Simulation summary

| compound | symmetry | case | method | remark | result | expt. |
|---|---|---|---|---|---|---|
| GaF3 | R-3c | on the r2SCAN structure | CAM-B3LYP | - | computed smallest direct band-gap energy Eg,dir 11.08 eV | band gap = 9.8 eV |
| CuAu-I-type platinum manganese | - | - | r2SCAN+rVV10 | - | cohesion energy 5.55 eV/atom | - |
| Sc₃CrO₆ | R3̄ | - | BLYP | without LO-TO splitting | highest Γ-point phonon frequency 648 cm⁻¹ | - |
| monoclinic GaTe | C2/m | - | PBEsol | without LO-TO splitting | highest Γ-point phonon frequency 278 cm⁻¹ | highest zone-centre phonon = 284 cm⁻¹ (Raman scattering) |